Simulation summary

Compound  Space group  Method  Remark  Highest optical phonon frequency at Γ [cm⁻¹]  measured
CaSb<sub>2</sub>Te<sub>4</sub>  R-3m  r2SCAN+rVV10  without LO-TO splitting  206  -
rock salt KF  -  r2SCAN  without LO-TO splitting  193  highest zone-centre phonon = 185.8 cm⁻¹
SrGa2Se4  I422  r2SCAN+rVV10  without LO-TO splitting  292  -
Ga<sub>3</sub>O<sub>3</sub>(PO<sub>4</sub>)  R3m  r2SCAN  without LO-TO splitting  1136  -
Na2TlTaSe4  Fmm2  r2SCAN  without LO-TO splitting  273  -
Ra<sub>2</sub>MgF<sub>6</sub>  P-3m1  r2SCAN  without LO-TO splitting  437  -
K<sub>2</sub>SnF<sub>6</sub>  P-3m1  r2SCAN  without LO-TO splitting  573  -
Na2O2  P-62m  HSE06  without LO-TO splitting  919  highest zone-centre phonon = 794 cm⁻¹ (powder, Raman)
La<sub>2</sub>(CN<sub>2</sub>)<sub>3</sub>  R-3c  r2SCAN  without LO-TO splitting  2214  La2(CN2)3 (C2/c): highest zone-centre phonon = 2029 cm⁻¹ (powder, FT-IR in KBr pellet)
KIO<sub>2</sub>F<sub>2</sub>  P2<sub>1</sub>  r2SCAN+rVV10  without LO-TO splitting  848  -
Te<sub>2</sub>SeO<sub>7</sub>  Pmn2<sub>1</sub>  r2SCAN+D4  without LO-TO splitting  909  -
o-P<sub>2</sub>O<sub>5</sub>  -  r2SCAN+rVV10  without LO-TO splitting  1358  -
Na2Be3Al2F14  P-1  r2SCAN+rVV10  without LO-TO splitting  955  -
Hg<sub>2</sub>SnBr<sub>6</sub>  C2/m  r2SCAN+rVV10  without LO-TO splitting  196  -
InAlN<sub>2</sub>  Pmc2<sub>1</sub>  r2SCAN  without LO-TO splitting  723  -
KCuHfS<sub>3</sub>  Cmcm  r2SCAN  without LO-TO splitting  344  -
TlNbWO<sub>6</sub>  Imma  r2SCAN  without LO-TO splitting  961  -
Li<sub>2</sub>GeS<sub>3</sub>  C2/m  r2SCAN  without LO-TO splitting  384  -
ZnHfF<sub>6</sub>  R-3  r2SCAN  without LO-TO splitting  651  -
V<sub>2</sub>O<sub>5</sub>  Pnma  r2SCAN+rVV10  without LO-TO splitting  1104  V2O5 (Pmmn): highest zone-centre phonon = 992 cm⁻¹ (Raman spectroscopy)
matlockite (PbClF)  -  r2SCAN  without LO-TO splitting  293  -
cubic perovskite RbMgF<sub>3</sub>  -  HSE06  without LO-TO splitting  375  -
Na<sub>3</sub>NbO<sub>4</sub>  I-43m  r2SCAN  without LO-TO splitting  786  -
CsPb2Nb3O10  P4/mmm  HSE06  without LO-TO splitting  971  -
NaScTi<sub>2</sub>O<sub>6</sub>  Pmn2<sub>1</sub>  HSE06  without LO-TO splitting  822  -
MgCN<sub>2</sub>  R-3m  r2SCAN+rVV10  without LO-TO splitting  2142  -
SrGeO<sub>3</sub>  P6<sub>3</sub>/mmc  r2SCAN  without LO-TO splitting  826  -
schiavinatoite (NbBO<sub>4</sub>)  -  r2SCAN  without LO-TO splitting  986  -
Ba2Bi2O5  Pbam  r2SCAN  without LO-TO splitting  588  -
ThSe<sub>2</sub>  P2<sub>1</sub>/m  r2SCAN  without LO-TO splitting  215  -
NaBi3O4Br2  Amm2  r2SCAN  without LO-TO splitting  558  -
Cs2CeF6  P-3m1  r2SCAN  without LO-TO splitting  507  -